DFT results

When a two-dimensional crystal of ZrSn2S4Se2 in C2/m (2 layers) is calculated with r2SCAN+D3(BJ), the calculated minimum direct band gap is 1.419 eV.
When LuLi5 in C2/m is calculated with PBEsol, the mean atomic volume is 21.1 Å³ per atom.
We ran PBEsol on the (110) facet of MgHf2Zr in P4mm (6.6 Å film) and found that its mean density of states in a window of roughly ±0.2 eV centred on EF is 1.265 states/eV per atom.
We ran HSE06 on Sc3Cu2Al7 in C2/m and found that its mean density of states in a window of roughly ±0.4 eV centred on EF is 0.324 states/eV per atom.
In experiments on ZnTiO3 (R3c), a = 5.095, c = 13.718 Å (powder X-ray diffraction). We ran r²SCAN on LiNbO3-type zinc metatitanate in R3c and found that its unit cell dimension a is 5.092 Å and its c is 13.76 Å.
We ran r²SCAN on the (010) facet of LiFeAl2O6 in C2/m (4.2 Å film) (remark: not the ground state) and found that its magnetization M is 0.30 Bohr magnetons per atom.
When TiV2C in Cmcm is calculated with SevenNet-0 (machine-learned potential), the lowest q = 0 optical phonon frequency ν_opt (minus sign if imaginary) is 138.2 1/cm.
When a neutral F vacancy (site 2 of 3) in a sheet of MgV2O2F8 (26-atom cell) is calculated with SOGGA, the total spin magnetic moment of the cell is 1 μB and the maximum atom-resolved spin moment is 0.474 μB.
We ran r²SCAN on the point defect C_N in Ta3Zn2N in P4132 (1 in 4) and found that its calculated gap between the highest occupied and lowest unoccupied levels is 0.000 eV.
When the (001) surface of TiCoAl in Cmcm (8.0 Å film) is calculated with HSE06, the E_vac − EF is 4.22 eV.
When the point defect Sc_Ta in tantalum disilicide (TaSi2) in P3212 (1 in 9) is calculated with HSE06, the substitutional energy is 0.31 eV.
When the (100) facet of Co5NiAl6 in P2/m (18.0 Å film) is calculated with HSE06, the mean density of states in a window of roughly ±0.2 eV centred on EF is 0.256 states/eV per atom.
When Sc6IrCo5 in Cmmm is calculated with r2SCAN+rVV10, the mean density of states in a window of roughly ±0.4 eV centred on EF is 0.484 states/eV per atom, the degree of spin polarisation around EF is -12.23 % and the maximum atom-resolved spin moment is 1.142 μB.
We ran PBEsol on the point defect Cr_Si in eulytine (bismuth orthosilicate) (1 in 6) (remark: doubtful: two programs disagree under PBEsol) and found that its substitutional energy is 3.62 eV.
When Ni substituting for Zn (site 5 of 5) in Cd3Zn5O8 in P3m1 (1 in 15) is calculated with PBEsol (remark: doubtful: the moment doesn't fit the electron count, so bands are partly filled on this k-mesh), the total spin magnetic moment of the cell is 2.125 μB and the maximum atom-resolved spin moment is 1.574 μB.
When the point defect Au_Ag in RhAgF6 in R-3 (1 in 4) is calculated with HSE06, the mean density of states in a window of roughly ±0.4 eV centred on EF is 0.133 states/eV per atom, the degree of spin polarisation around EF is -99.99 %, the total spin magnetic moment of the cell is 8 μB and the maximum atom-resolved spin moment is 1.068 μB.
When BaAu2Ga2 in I4/mmm is calculated with PET-OMat-S (machine-learned potential), the elastic stiffness c44 is 23.56 GPa, the νH is 0.370, the isotropic aggregate VP is 2.881 km/s, the polycrystalline transverse sound velocity is 1.309 km/s and the θD from elastic constants is 152.4 K.
We ran PBEsol on Ti3CoAl8 in P2/m and found that its mean density of states in a window of roughly ±0.4 eV centred on EF is 0.489 states/eV per atom.
When the (11-20) facet of MgLaNi2P2 in P-3m1 (5.9 Å film) is calculated with r2SCAN+rVV10, the E_vac − EF is 3.77 eV.
We ran HSE06 on the (11-20) facet of CdHg3Se2Te2 in R3m (4.5 Å film) and found that its calculated minimum direct band gap is 2.076 eV.
As measured, KBr (NaCl structure, Fm-3m) has a band gap of 7.5 eV (approximate value). We ran rev-vdW-DF2 on KBr in R3m and found that its calculated VBM–CBM gap is 4.01 eV.
When the (100) facet of Cs2N3Br in P4/mbm (9.4 Å film) is calculated with r²SCAN, the conduction band minimum below the vacuum level is 0.67 eV.
We ran PET-OMat-S (machine-learned potential) on CoMg4 in Pm-3m and found that its shear modulus (VRH average) is 9.67 GPa, its E_VRH is 26.98 GPa, its elastic stiffness c11 is 103.9 GPa, its elastic stiffness c12 is 12.09 GPa, its elastic stiffness c44 is 0.44 GPa and its maximum phonon frequency at Γ (simulation cell) is 386.3 1/cm.
When a neutral Sn vacancy (8-fold site) in Hf5Sn4 in P63/mcm (36-atom cell) is calculated with PBEsol, the mean density of states in a window of roughly ±0.4 eV centred on EF is 0.556 states/eV per atom.